{"compound": "B3 Ba4 N6 Na1", "space_group": "Im-3m", "method": "r2SCAN meta-GGA", "formation enthalpy [eV/atom]": -1.19}
{"compound": "C4 Cs1", "space_group": "Pmma", "method": "r2SCAN+rVV10", "formation enthalpy [eV/atom]": 0.02}
{"compound": "CsHf20C16Sb8", "space_group": "P-3m1", "method": "r2SCAN+rVV10", "formation enthalpy [eV/atom]": -0.96}
{"compound": "Bi4 Ca1 Te1 Y4", "space_group": "I4/mmm", "method": "r2SCAN meta-GGA", "formation enthalpy [eV/atom]": -1.27}
{"compound": "Ba1 Co2 P2", "space_group": "I4/mmm", "method": "r2SCAN meta-GGA", "formation enthalpy [eV/atom]": -0.86}
{"compound": "As1 N30 Pm31", "space_group": "R-3", "method": "r2SCAN meta-GGA", "formation enthalpy [eV/atom]": -1.66}
{"compound": "C6 Ga4 Nb9", "space_group": "P-31m", "method": "r2SCAN meta-GGA", "formation enthalpy [eV/atom]": -0.39}
{"compound": "LaAgSb2", "space_group": "P4/nmm", "method": "r2SCAN+rVV10", "formation enthalpy [eV/atom]": -0.86}
{"compound": "Cd1 O3 Zr1", "space_group": "R-3", "method": "r2SCAN meta-GGA", "formation enthalpy [eV/atom]": -2.71}
{"compound": "danburite (CaSi2B2O8)", "method": "r2SCAN meta-GGA", "formation enthalpy [eV/atom]": -2.99}
{"compound": "Hg2 In1 Na1 S4", "space_group": "I-4", "method": "r2SCAN+rVV10", "formation enthalpy [eV/atom]": -0.60}
{"compound": "Al1 B2 O6 Sc1", "space_group": "R-3", "method": "r2SCAN meta-GGA", "formation enthalpy [eV/atom]": -3.12}
{"compound": "I2 Ir1 Sb1 Sc2", "space_group": "P3m1", "system": "spin polarization neglected", "method": "r2SCAN+rVV10", "formation enthalpy [eV/atom]": -1.14}
{"compound": "Hf2 N11 Sc1 Ti6", "space_group": "C2/m", "method": "DFT (PBEsol)", "formation enthalpy [eV/atom]": -1.70}
{"compound": "Cs1 Pa1 S4 Sc2", "space_group": "P-6m2", "method": "r2SCAN meta-GGA", "formation enthalpy [eV/atom]": -1.91}
{"compound": "Sb(BF4)F4", "space_group": "Cmcm", "method": "r2SCAN+rVV10", "formation enthalpy [eV/atom]": -2.63}
{"compound": "NaLiCd2Al2F12", "space_group": "P312", "method": "r2SCAN+rVV10", "formation enthalpy [eV/atom]": -3.25}
{"compound": "ilmenite-type LiTaO3", "method": "r2SCAN meta-GGA", "formation enthalpy [eV/atom]": -2.90, "expt.": "LiTaO3 (rhombohedral, R3c): formation enthalpy -1416 kJ/mol (powder, 298 K, oxide melt solution calorimetry with thermochemical cycle)"}
{"compound": "As3 In1 O6", "space_group": "P-1", "method": "r2SCAN meta-GGA", "formation enthalpy [eV/atom]": -1.37}
{"compound": "NbB2", "space_group": "C2/m", "method": "r2SCAN meta-GGA", "formation enthalpy [eV/atom]": -0.57, "expt.": "NbB2 (P6/mmm): formation enthalpy -59 kcal/mol, or -0.853 eV/atom (298 K)"}
{"compound": "C1 N2 Sr1", "space_group": "Pa-3", "method": "r2SCAN+rVV10", "formation enthalpy [eV/atom]": -1.00, "expt.": "C1 N2 Sr1 (phase not stated): formation enthalpy -72.5 kcal/mol (298 K)"}
{"compound": "Cs1 Cu1 Nd2 Se4", "space_group": "P2/m", "method": "HSE06 hybrid DFT", "formation enthalpy [eV/atom]": -1.69}
{"compound": "ScAl4N5", "space_group": "R3m", "method": "HSEsol", "formation enthalpy [eV/atom]": -1.63}
{"compound": "Al1 Ga1 S3", "space_group": "P3c1", "method": "r2SCAN+rVV10", "formation enthalpy [eV/atom]": -1.02}